crystal  space group  system  experimental value  method  result
Y₂FeO₄  I4/mmm  under 4 GPa  -  PBEsol  density of states within about 0.2 eV of the Fermi level 0.271 states/eV per atom; spin polarisation near the Fermi level -65.97 %; largest spin moment on one atom 2.239 μB
FePd₂Au  R3̄m  -  -  r²SCAN  calculated band gap 0.00 eV
C₆H₄S₄  P2₁/c  under 3 GPa  C6H4S4 (P21/c) at ambient pressure: volume = 13.96 Å³/atom (150 K, diffraction)  rVV10  volume 11.9 Å³/atom
Rb₂PbGe₂Te₄  C2/m  -  -  PBEsol  volume 33.9 Å³/atom